{"formula": "α-sodium metaaluminate", "xc": "r2SCAN+D4", "calculated electronic band gap [eV]": 5.99}
{"formula": "CaSn3Se4", "sg": "#221", "xc": "vdW-DF-C09", "enthalpy of formation [eV/atom]": -0.96}
{"formula": "CoN", "sg": "F-43m", "case": "(110) surface, 7.5 Å film", "xc": "GGA-PBE", "DOS near EF (about ±0.2 eV) [states/eV per atom]": 0.767}
{"formula": "TlIn", "sg": "R-3m", "xc": "revPBE", "atomic volume [Å³/atom]": 30.6}
{"formula": "WSSe", "sg": "#164", "case": "freestanding sheet, 2 layers", "xc": "HSE06@PBE", "calculated electronic band gap [eV]": 1.52, "experiment": "WSSe (P3m1): optical gap 1.89 eV (film, 1 layer, 4 K, reflectance contrast and photoluminescence)"}
{"formula": "Al3As2Sb", "sg": "#156", "case": "(11-20) slab, 4.1 Å film", "xc": "vdW-DF2", "ionisation energy [eV]": 5.48}
{"formula": "CaMn2Sb2", "sg": "#164", "case": "Bi_Sb defect, 1 in 12", "xc": "GGA-PBEsol", "remark": "doubtful: it includes the strain energy of another functional's geometry", "substitutional energy [eV]": 0.59}
{"formula": "Sc2GaN3", "sg": "#71", "case": "(010) slab, 9.0 Å film", "xc": "GGA-PBE", "ionisation energy [eV]": 4.05}
{"formula": "Li3FeCo2O6", "sg": "#12", "xc": "GGA-PBEsol", "lattice constant a [Å]": 9.576, "length of lattice vector b [Å]": 2.843, "c [Å]": 8.070}
{"formula": "Rb2ClF", "sg": "P4/mmm", "xc": "GGA-PBEsol", "atomic volume [Å³/atom]": 29.8}
{"formula": "GeSi5N8", "sg": "#6", "case": "C_N defect (site 3 of 8), 1 in 16", "xc": "r²SCAN", "remark": "doubtful", "M_tot per cell [Bohr magnetons]": 1}
{"formula": "Zr3Ta2C5", "sg": "#166", "case": "(100) slab, 8.4 Å film", "xc": "r²SCAN", "remark": "doubtful: it includes the strain energy of another functional's geometry", "γ_surf [J m⁻²]": 4.26}
{"formula": "SiGeO4", "sg": "#65", "case": "V_Ge× defect, 24-atom cell", "xc": "GGA-PBE", "mean outward displacement of first-shell atoms from the defect site [Å]": 0.076, "displacement d_max of the most displaced host atom [Å]": 0.126}
{"formula": "θ-Al2Cu", "sg": "#140", "case": "(100) slab, 12.2 Å film", "xc": "r²SCAN", "DOS near EF (about ±0.2 eV) [states/eV per atom]": 0.376}
{"formula": "ruthenium metal", "case": "slab model of the (0001) surface, about 9 Å thick, with Pd for the outermost Ru", "xc": "r²SCAN", "DOS near EF (about ±0.2 eV) [states/eV per atom]": 1.049}
{"formula": "Ga3Al3P2As4", "sg": "P3m1", "case": "Mg substituting for Al (next to 3 As and 1 P), 8.33% Mg", "xc": "GGA-PBEsol", "remark": "doubtful: the moment doesn't fit the electron count, so bands are partly filled on this k-mesh", "M_tot per cell [Bohr magnetons]": 0.540, "maximum local spin moment [Bohr magnetons]": 0.054}